{"compound": "monoclinic calcium perrhenate (CaRe₂O₈)", "space_group": "C2/m", "method": "DD-r2SCANH+SOC", "calculated energy gap [eV]": 7.37}
{"compound": "orthorhombic barium magnesium fluoride (BaMgF₄)", "space_group": "Cmcm", "system": "(010) surface, thickness t = 14.4 Å", "method": "r²SCAN", "calculated energy gap [eV]": 7.71, "measured": "bulk BaMgF4 (Cmc21): optical gap = 9.5 eV (absorption onset from transmission and excitation spectra)"}